[evGW@r2SCAN] F (No. 176), at 1 GPa: calculated smallest direct gap = 13.91 eV
[r2SCAN meta-GGA] AgCuSc₂Se₄ (No. 121): calculated smallest direct gap = 1.540 eV
[WC+SOC] NaGaS₂ (No. 164), on the lattice of NaInS2: calculated smallest direct gap = 1.458 eV
[DFT (PBEsol)] YGa₄ScN₆ (No. 156), on the lattice of YGa4AlN6: calculated smallest direct gap = 2.188 eV
[optB86b-vdW] BeH₂ (No. 122), -1.2% uniaxial strain along [100]: calculated smallest direct gap = 5.747 eV
[AM05] CdGaAlSSe₃ (No. 1), -1% biaxial strain in the (001) plane: calculated smallest direct gap = 1.989 eV
[DFT (PBEsol)] Mg2Pb2SSe3 (P3m1): calculated smallest direct gap = 1.724 eV
[DD-r2SCANH+SOC] Rb₂AuBi (No. 63): calculated smallest direct gap = 1.742 eV
[HSE06 hybrid DFT] Ga3AlB3N7 (R3m): calculated smallest direct gap = 4.663 eV
[M06-SX] HgGePAs (No. 24): calculated smallest direct gap = 0.374 eV
[PBEsol+U] ZnTe (No. 160): calculated smallest direct gap = 1.266 eV; vs experiment: ZnTe (F-43m): band gap = 2.26 eV (bulk)
[r2SCAN meta-GGA] Ca₃Mg₂Cu₂P₄ (No. 164): calculated smallest direct gap = 1.562 eV
[DFT-LDA] MgSn₂S₂Se (No. 139): calculated smallest direct gap = 0.664 eV
[RS-DDH] CGa₄Cl₆O (No. 160): calculated smallest direct gap = 4.597 eV
[HSE06 hybrid DFT] CsScS₂ (No. 194), -3% uniaxial strain along [1-100]: calculated smallest direct gap = 3.406 eV, energy relative to the unstrained cell = 5.764 meV/atom, uniaxial stress, positive in tension = -2.384 GPa
[HISS] Ca₆S₅Se (No. 12), -3% uniaxial strain along [100]: calculated smallest direct gap = 4.328 eV
[evGW0@r2SCAN] GaCl2I (C2/m): calculated smallest direct gap = 6.110 eV
[HSE06 hybrid DFT] Cd3Hg2SeTe4 (R3m): calculated smallest direct gap = 0.620 eV, hole mass (harmonic mean over directions) = 0.128 m_e
[HSE06 hybrid DFT] MgZnO2 (P-4m2), at 1.5 GPa: calculated smallest direct gap = 3.593 eV; vs experiment: MgZnO2 (alloy, P63mc): band gap = 4.5 eV (film)
[HSE06 hybrid DFT] MgHgS2 (R3m): calculated smallest direct gap = 1.652 eV
[HSE06 hybrid DFT] Ag₃AuTeSe (No. 146), +1.6% biaxial strain in the (0001) plane, other dimensions held: calculated smallest direct gap = 1.532 eV, energy relative to the unstrained cell = 3.332 meV/atom, mean in-plane stress, positive in tension = 1.254 GPa
[HSE06 hybrid DFT] AgPS (No. 62), +1.2% biaxial strain in the (001) plane: calculated smallest direct gap = 0.932 eV, energy relative to the unstrained cell = 1.482 meV/atom, mean in-plane stress, positive in tension = 0.932 GPa
[DD-RSH-CAM] CsRbNa₂Se₂ (No. 99): calculated smallest direct gap = 3.994 eV
[B1WC] Cd₃BiClI₂ (No. 6): calculated smallest direct gap = 0.840 eV